{"formula": "BeCdSn2Bi4", "sg": "I-4, #82", "xc": "r2SCAN meta-GGA", "remark": "without LO-TO splitting", "top zone-centre optical mode [1/cm]": 409}
{"formula": "LaRu2Ge2", "sg": "I4/mmm", "case": "on the lattice of LaCo2Ge2", "xc": "PET-OMAD-S (machine-learned potential)", "remark": "without LO-TO splitting", "top zone-centre optical mode [1/cm]": 307}
{"formula": "In2Ga3As4Sb", "sg": "R3m, #160", "case": "+2% biaxial strain in the (0001) plane, other dimensions held", "xc": "r2SCAN meta-GGA", "remark": "without LO-TO splitting", "top zone-centre optical mode [1/cm]": 246}
{"formula": "wurtzite cadmium selenide", "case": "+1.6% biaxial strain in the (11-20) plane, other dimensions held", "xc": "HSE06 hybrid DFT", "theoretical minimum direct band gap [eV]": 1.432, "experimental value": "unstrained CdSe (hexagonal, P63mc): band gap = 1.7 eV"}
{"formula": "yttrium mononitride", "sg": "P63/mmc, #194", "xc": "r2SCAN meta-GGA", "E_f [eV atom⁻¹]": -1.92, "experimental value": "YN (fcc, Fm-3m): formation enthalpy = -71.5 kcal/mol (298 K)"}
{"formula": "Zr3CoZn2", "sg": "P4/mmm", "xc": "r2SCAN meta-GGA", "remark": "not the ground state; doubtful", "frequency of the lowest Γ-point optical mode (negative values denote imaginary frequencies) [1/cm]": 67.58}
{"formula": "InGa3TiSb5", "sg": "R3m", "xc": "HSE06 hybrid DFT", "remark": "doubtful: the run may have ended in a false, metastable or unconverged electronic or spin state", "theoretical E_gap [eV]": 0.00}
{"formula": "AuNO3", "sg": "R-3c, #167", "xc": "SevenNet-l3i5 (machine-learned potential)", "frequency of the lowest Γ-point optical mode (negative values denote imaginary frequencies) [1/cm]": -73.56}
{"formula": "La2Ag2O5", "sg": "C2/m, #12", "xc": "HSE06 hybrid DFT", "mean density of states in a window of roughly ±0.2 eV centred on EF [states/eV per atom]": 0.189}
{"formula": "CaZrTiPt2", "sg": "I-4m2", "xc": "r2SCAN meta-GGA", "crystal density [g cm⁻³]": 8.735, "avg. NN distance rNN [Å]": 2.789, "unit cell dimension a [Å]": 4.511, "cell length c [Å]": 10.64, "⟨d⟩ from the Zr site to its 4 NNs [Å]": 2.629}
{"formula": "NaF2H", "sg": "P63/mmc", "xc": "rSCAN", "theoretical minimum direct band gap [eV]": 7.799}
{"formula": "L21 Co2FeAl", "case": "-1% biaxial strain in the (001) plane", "xc": "LDA (VWN)", "mean density of states in a window of roughly ±0.2 eV centred on EF [states/eV per atom]": 0.363, "Fermi velocity averaged over the Fermi surface [10⁵ m/s]": 4.891, "spin polarization ratio near the Fermi energy [%]": 23.84, "max. atomic spin moment ms [μB]": 2.648, "experimental value": "CoFe0.5Al0.5 (Pm-3m): ordered moment = 2.68 μB (film, 10 nm, for Fe, 300 K, XMCD sum rules)"}
{"formula": "VTiSi2C4", "sg": "P3m1, #156", "xc": "MACE-MPA-0 (machine-learned potential)", "Voigt–Reuss–Hill shear modulus [GPa]": 71.45, "Hill Young's modulus EH [GPa]": 187.2, "elastic stiffness coefficient c11 [GPa]": 290.8, "elastic stiffness coefficient c12 [GPa]": 110.7, "elastic stiffness coefficient c13 [GPa]": 88.49, "elastic stiffness coefficient c33 [GPa]": 322.2}
{"formula": "AgCd2GaTe4", "sg": "I-42m, #121", "xc": "PET-OMat-S (machine-learned potential)", "elastic stiffness coefficient c44 [GPa]": 20.30, "isotropic Poisson ratio (VRH)": 0.325, "vL (polycrystal) [km s⁻¹]": 3.179, "polycrystalline shear wave velocity [km s⁻¹]": 1.617, "Debye temperature from elastic constants [K]": 166.6}
{"formula": "HfTi3N2", "sg": "Imma, #74", "xc": "HSE12+SOC", "mean density of states in a window of roughly ±0.4 eV centred on EF [states/eV per atom]": 0.305}
{"formula": "NbPdZn2", "sg": "P4/mmm", "xc": "DFT (PBEsol)", "remark": "doubtful: it relaxed to a cell whose proportions differ from the given one's by over 8%", "frequency of the lowest Γ-point optical mode (negative values denote imaginary frequencies) [1/cm]": 115.3, "ρph(300 K) in the ab plane [micro-ohm cm]": 11.27, "phonon-limited resistivity along the c axis at 300 K [micro-ohm cm]": 22.34, "λe-ph": 0.303, "average distance an electron travels between collisions at 300 K [nm]": 10.38}
{"formula": "La2PtCuZn4", "sg": "Amm2", "xc": "DFT (PBEsol)", "mean density of states in a window of roughly ±0.2 eV centred on EF [states/eV per atom]": 0.466, "Voigt–Reuss–Hill shear modulus [GPa]": 30.66, "Hill Young's modulus EH [GPa]": 82.07, "isotropic Poisson ratio (VRH)": 0.339, "vL (polycrystal) [km s⁻¹]": 3.780, "polycrystalline shear wave velocity [km s⁻¹]": 1.868}
{"formula": "Mn2FeIn", "sg": "F-43m, #216", "case": "on the lattice of Mn2FeAl", "xc": "DFT (PBEsol)", "remark": "doubtful", "frequency of the lowest Γ-point optical mode (negative values denote imaginary frequencies) [1/cm]": 224.4}
{"formula": "Rb4Li2BiSb", "sg": "Amm2, #38", "case": "-3% uniaxial strain along [001]", "xc": "HSE06 hybrid DFT", "theoretical E_gap [eV]": 1.08}
{"formula": "NiPdAg2O4", "sg": "P2/m, #10", "case": "-1% biaxial strain in the (001) plane", "xc": "DFT (PBEsol)", "remark": "without LO-TO splitting", "top zone-centre optical mode [1/cm]": 641}
{"formula": "Cs2Na2PoTe", "sg": "Imma, #74", "xc": "r2SCAN meta-GGA", "V/N [A^3/atom]": 42.0}
{"formula": "In3Al2Sb2As3", "sg": "R3m, #160", "case": "+2% uniaxial strain along [1-100], other dimensions held", "xc": "r²SCAN0+SOC", "theoretical minimum direct band gap [eV]": 0.802, "E_strain [meV per atom]": 3.978, "σ_uniaxial (tensile > 0) [GPa]": 2.220}
{"formula": "HgMg3Te4", "sg": "P-43m, #215", "xc": "HSE06 hybrid DFT", "theoretical E_gap [eV]": 1.96}
{"formula": "CoNiSn4", "sg": "R-3m, #166", "xc": "DFT (PBEsol)", "E_f [eV atom⁻¹]": -0.19}